Simulation summary

Formula	Space group	Case	Theory	Result	measured
ordered Sr$_{0.5}$Ca$_{0.5}$Te$_2$	P4/nbm, no. 125	-	r²SCAN	formation enthalpy -1.28 eV atom⁻¹	-
SrPd4O8	R-3m	+1.5% biaxial strain in the (0001) plane	r²SCAN	lattice constant a 6.294 angstrom; lattice parameter c 17.39 angstrom; mass per unit volume 5.354 g/cc; mean nearest-neighbor separation 2.090 angstrom; d$_{min}$(Pd–first shell) 2.037 angstrom; maximum distance from Pd to its first-shell neighbors 2.148 angstrom	-
Al$_4$B$_3$P$_3$As$_4$	R3m, no. 160	-	SCAN	average electron effective mass 0.32 m_0	-
ordered GaTe$_{0.5}$Se$_{0.5}$	P3m1, no. 156	P3m1 order with 0% unlike pairs	LDA	calculated band gap 0.37 eV	GaTe0.5Se0.5 (alloy, monoclinic, C2/m): band gap 1.8 eV (nanostructure, photoluminescence)